Simulation summary

formula & symmetry & system & method & remark & result & experimental value \\
\hline
RbAgO & P4/nmm & - & DFT (LDA) & doubtful & reciprocal of the direction-averaged inverse hole effective mass 2.567 m_e & - \\
TaP & P-6m2 & on the lattice of MoP & DFT-PBE & without LO-TO splitting & maximum zone-center phonon frequency (no LO-TO splitting) 415 cm-1 & unstrained TaP (I41md): highest zone-centre phonon 411 cm⁻¹ (single crystal, Raman at room temperature) \\
Ga3NPAs & Cm & -2% biaxial strain in the (001) plane & DFT-PBE & - & electronic DOS in a window of about ±0.2 eV centered on the Fermi energy 0.025 states/eV per atom & - \\
Ge2BiSb3Te8 & Cm & uniaxial strain ε = -1.5% along [010] & DFT (r2SCAN) & - & energy relative to the unstrained structure 0.137 meV/atom & - \\
CoFe & R-3m & - & DFT-PBEsol & - & a-axis lattice constant 2.479 Å; lattice parameter c 12.10 Å; density 8.884 g/cm3; mean NN distance 2.472 Å & CoFe (wairauite, Pm-3m): density 8.2 g/cm³ \\
ordered VWSn0.25Si0.75 & P-43m & - & DFT-PBE & - & volume per atom 18.0 Å^3/atom & - \\
LaYO3 & C2/m & -3% biaxial strain parallel to (001) & DFT (r2SCAN) & - & maximum first-shell O–neighbour separation r_max 2.983 Å; strain component in the direction normal to (001) 1.587 % & - \\
PbNbO3 & I4/m & - & DFT-PBEsol & - & electronic DOS in a window of about ±0.4 eV centered on the Fermi energy 0.280 states/eV per atom & - \\
ordered Ta0.5Nb0.5Rh3 & P4/mmm & - & RPBE & - & theoretical band gap Eg 0.00 eV & - \\
Sr5Si3 & I4/mcm & +0.5% biaxial strain in the (001) plane & DFT-PBEsol & doubtful & electronic DOS in a window of about ±0.4 eV centered on the Fermi energy 0.491 states/eV per atom & - \\
BaPdO2 & P4/mmm & - & DFT (r2SCAN) & doubtful & electronic DOS in a window of about ±0.4 eV centered on the Fermi energy 0.371 states/eV per atom & - \\
ordered Sc0.25In0.25Al0.5N & P2/m & -1% biaxial strain parallel to (001) & DFT-PBE & - & maximum first-shell Al–neighbour separation r_max 2.115 Å; strain component in the direction normal to (001) 0.356 % & - \\